PBEsol gives OZn [P42/mnm] (-0.75% [100] uniaxial strain) a lowest zone-center optical phonon frequency (negative if imaginary) of 38.08 cm-1. SevenNet-l3i5 (machine-learned potential) predicts that ordered SnS0.8Se0.2 [C2/m] has a Voigt–Reuss–Hill shear modulus of 21.92 GPa, a Young's modulus (Voigt–Reuss–Hill average) of 58.18 GPa, a Poisson's ratio ν_H in the Hill approximation of 0.327, a longitudinal sound speed in the polycrystalline material of 4.043 km/s, a transverse wave speed c_T in a polycrystalline solid of 2.050 km/s and a Debye temperature from elastic constants of 232.4 K. PBEsol gives GaH2Te2Y [Pmm2] an a-axis lattice constant of 3.461 Å, a unit-cell parameter b of 4.191 Å, a unit-cell parameter c of 7.876 Å, a ρ of 6.045 g/cm^3 and an average nearest-neighbor distance of 2.303 Å. GFN1-xTB (tight binding) gives fcc Ag a longitudinal sound speed in the polycrystalline material of 3.901 km/s, a transverse wave speed c_T in a polycrystalline solid of 1.586 km/s and a Debye temperature from elastic constants of 200.6 K. When it is measured, the longitudinal speed of sound is 3704 m/s (isotropic, derived from tabulated elastic moduli), the transverse speed of sound is 1610 m/s, or 1.61 km/s (298 K) and the Debye temperature is 215 K (representative value). r²SCAN predicts that AlCu2O4Sc [P-3m1] (remark: doubtful) has a hole effective mass (harmonic mean over directions) of 2.207 m_0. PBEsol gives AgCl6Rb2Y [Fm-3m] (lattice parameters set to Rb2AgSbCl6 values) a computed bandgap energy of 3.5 eV. PET-OMat-S (machine-learned potential) predicts that a sheet of PtSe2 (ε_biax = +0.75% in plane) (remark: without LO-TO splitting) has a maximum zone-center phonon frequency (no LO-TO splitting) of 221 cm-1. PBEsol predicts that matlockite-type BaFI [P4/nmm] has an electron effective mass m* of 0.46 m_0. PBEsol+D3 gives 3C-CSi [F-43m] (+1.5% biaxial strain parallel to (001), zero out-of-plane strain) a hole effective mass (harmonic mean over directions) of 0.544 m_0, a total energy per atom referenced to zero strain of 7.572 meV atom⁻¹ and a ⟨σ_∥⟩ (tension positive) of 7.504 GPa. Measurements on unstrained CSi (3C, F-43m) find a hole mass of 0.45 m_e. PET-OMat-S (machine-learned potential) predicts that Cu2GaInO4 [P-3m1] (+2.4% biaxial strain parallel to (10-10), zero out-of-plane strain) has a lowest zone-center optical phonon frequency (negative if imaginary) of 47.75 cm-1. PBE gives CaF4Mn [I4/mcm] an average volume per atom of 13 A^3/atom. r²SCAN predicts that HfO9Pb3Ti2 [Cmmm] (P = 6 GPa) has an a-axis lattice constant of 5.597 Å, a unit-cell parameter b of 16.78 Å, a unit-cell parameter c of 3.980 Å, a ρ of 9.239 g/cm^3, an average nearest-neighbor distance of 2.085 Å and a shortest O nearest-neighbour distance of 1.904 Å. vdW-DF-C09 predicts that Mo2ReS8Ta [Pmm2] (-1.5% equibiaxial strain in (010)) has a density of states N(E) averaged over approximately E_F ± 0.4 eV of 0.390 states/eV per atom. PET-OMAD-S (machine-learned potential) predicts that AlGaInLuO6 [Cm] (-1.2% [010] uniaxial strain) has a total energy per atom referenced to zero strain of 0.587 meV atom⁻¹ and a σ (uniaxial, tension positive) of -0.890 GPa. PBE+U gives F4MnORb2 [Cmcm] an average volume per atom of 19 A^3/atom. PBE gives Cd3S3O10 [P21] (remark: doubtful) a hole effective mass (harmonic mean over directions) of 4.521 m_0. MACE-MPA-0 (machine-learned potential) predicts that HfCoGe2Si2 [R3m] has an elastic tensor component C44 of 82.74 GPa, a Poisson's ratio ν_H in the Hill approximation of 0.299, a longitudinal sound speed in the polycrystalline material of 5.085 km/s, a transverse wave speed c_T in a polycrystalline solid of 2.723 km/s and a Debye temperature from elastic constants of 357.4 K. PET-OMAD-S (machine-learned potential) gives MoO9W2 [Cmmm] a Voigt–Reuss–Hill shear modulus of 108.0 GPa and a Young's modulus (Voigt–Reuss–Hill average) of 268.1 GPa. rVV10 predicts that BiGeS7Sb3 [P3m1] (remark: without LO-TO splitting) has a maximum zone-center phonon frequency (no LO-TO splitting) of 266 cm-1. PBE+D3(BJ) predicts that Mo2NbReS8 [P3m1] (remark: doubtful) has a largest local magnetic moment (spin contribution) of 0.457 μ_B. PBE gives SiTi [Fm-3m] a ρ of 3.822 g/cm^3, an average nearest-neighbor distance of 2.546 Å, an a-axis lattice constant of 5.092 Å and a mean distance d_avg of the 6 nearest atoms from the Ti site of 2.546 Å. As measured, SiTi (Pnma) has a density of 4.21 g/cm³ (X-ray). PET-MAD-S 1.6 (machine-learned potential) gives rock salt AgF (-2.4% [001] uniaxial strain) a lowest zone-center optical phonon frequency (negative if imaginary) of 185.2 cm-1. GFN1-xTB (tight binding) predicts that Al4AsNP2 [R3m] has an average volume per atom of 19 A^3/atom. PBE predicts that double perovskite La2MgO6Ti (P = 3 GPa) has a d_max from O to its first coordination shell of 2.081 Å and a volumetric strain of -2.000 %. PBEsol predicts that C14 Fe2Hf [P63/mmc] has a density of states N(E) averaged over approximately E_F ± 0.4 eV of 0.918 states/eV per atom, a spin polarization near the Fermi level of -6.31 % and a largest local magnetic moment (spin contribution) of 1.738 μ_B. PBEsol gives GeN4Si2 [P1] (-0.5% [010] uniaxial strain) (remark: without LO-TO splitting) a maximum zone-center phonon frequency (no LO-TO splitting) of 1001 cm-1. PBEsol gives a sheet of OPb (uniaxial strain of +2% parallel to the shortest primitive vector, no Poisson relaxation) a VBM depth below vacuum of 4.6 eV. PBEsol predicts that Al4CoNi3 [Im-3m] (-0.5% equibiaxial strain in (001)) has a ρ of 6.134 g/cm^3, an average nearest-neighbor distance of 2.470 Å, a shortest Ni nearest-neighbour distance of 2.470 Å, a d_max from Ni to its first coordination shell of 2.470 Å and a strain along the (001) plane normal of 0.745 %. PBE gives Hf3O8Sn [P-4m2] a ρ of 9.417 g/cm^3, an average nearest-neighbor distance of 2.066 Å, an a-axis lattice constant of 3.603 Å, a unit-cell parameter c of 10.62 Å and a mean distance d_avg of the 4 nearest atoms from the Sn site of 2.071 Å. PET-MAD-S 1.6+D3(BJ) (machine-learned potential) gives GaS [R-3m] (-2% [1-100] uniaxial strain) (remark: without LO-TO splitting) a maximum zone-center phonon frequency (no LO-TO splitting) of 367 cm-1. In the lab, GaS (3R rhombohedral R-3m) shows a highest zone-centre phonon of 362 cm⁻¹ (film, Raman). PBEsol0 gives Bi2NiO6Si [R3] a computed bandgap energy of 5.1 eV. PBE+D3(BJ) predicts that AlAu6F12Ga [R-3m] (P = 10 GPa) (remark: doubtful: the gap is so narrow that the bands may be crossed or inverted) has a computed bandgap energy of 0.1 eV.